Crystal; Space group; System; experiment; Theory; Remark; Calculated band gap [eV]
α-gallium nitride; -; -; band gap 3.44 eV (hexagonal, 298 K); HSE06@PBE; -; 3.15
epsilon-cobalt monosilicide; -; +1% biaxial strain in the (001) plane; -; DFT (LDA); -; 0.00
CoPdNi2Ge4; Pm; -3.6% biaxial strain in the (001) plane, other dimensions held; -; DFT-PBE; -; 0.00
ordered Hf0.2Ti0.8Se2; P-3m1; +1.6% biaxial strain in the (0001) plane; -; DFT (LDA); -; 0.00
HgGaS2Cl; P2/m; on the lattice of CdGaS2Cl; -; DFT-PBE; doubtful: the gap is so narrow that the bands may be crossed or inverted; 0.13
BiSbSe2Te; R3m; -; BiSbSe2Te (alloy, R-3m): band gap 0.16 eV (300 K, onset of infrared transmittance); hybrid DFT (HSE06); -; 0.46
BaSrRu2O6; Pmma; Pmma order with 33% unlike pairs; -; DFT-PBE; -; 0.00
BSbO4; I-4; -; -; hybrid DFT (HSE06); -; 4.56
2H-copper aluminum oxide; P63/mmc; -; -; hybrid DFT (HSE06); -; 3.52
Cd2Zn2Se3Te; Cm; -1.5% biaxial strain in the (001) plane; -; HSE06@PBE; -; 1.05
Ni3S4; Fd-3m; +3% uniaxial strain along [111]; -; DFT (r2SCAN); -; 0.00
Sn3MgO4; -; 2D sheet, +1.5% biaxial strain in its plane; -; hybrid DFT (HSE06); -; 3.43
CsCdF2I; Pmmm; -; -; HSE06@PBE; -; 3.12
ordered MoS0.25Se1.75; P3m1; -; -; HSE06@PBE; -; 1.13
CsRbClI; P4mm; -3.6% biaxial strain in the (001) plane, other dimensions held; -; DFT (r2SCAN); -; 4.87
Al6As2PSb3; Cm; +1.5% shear strain between [100] and [010]; -; PBE+D3(BJ); -; 0.40
NbCrB7C; Pm; on the lattice of VCrB7C; -; DFT-PBEsol; -; 0.00
CoRuSi2Ge2; R-3m; on the lattice of CoNiSi2Ge2; -; DFT-PBEsol; -; 0.00
HfSO4; -; 2D sheet; -; HSE06@PBE; doubtful: the step to a band edge, which was taken from another method's bands, may not hold here; 0.44
MgS; F-43m; -; -; GW (G0W0 from PBE); -; 5.14
cubic magnesium germanide; -; -; band gap 0.54 eV (antifluorite, 298 K, indirect); GW (G0W0 from PBE); -; 0.51
MgY2GeO6; P4/mmm; -; -; DFT-PBEsol; -; 2.71
Hf3Ni2Si3; Cmcm; +1.6% biaxial strain in the (010) plane; -; DFT (r2SCAN); -; 0.00
SnScSbTe4; -; sheet; -; HSEsol; -; 0.82
ordered AlP0.5Sb0.5; R3m; -; -; HSEsol; -; 1.03
Mg2GeZnO4; R3m; -; -; DFT-PBE; -; 1.70
Hf2As2S; P-3m1; -; -; DFT (LDA); doubtful: the gap is so narrow that the bands may be crossed or inverted; 0.10
B2 CoAl; Pm-3m; -; band gap 0 eV (metallic, no gap); LDA+SOC; -; 0.00
scheelite-type calcium tungstate; -; at 6 GPa; -; DFT (LDA); -; 4.01
Ag2CuBi; P3m1; -; -; BLYP; -; 0.00
ordered In0.5Ga0.25Al0.25N; P3m1; -2.4% uniaxial strain along [0001]; -; PBE0@PBE; -; 2.27
Pb3ZrTi2O9; Cm; +0.5% biaxial strain in the (001) plane; -; WC; -; 2.11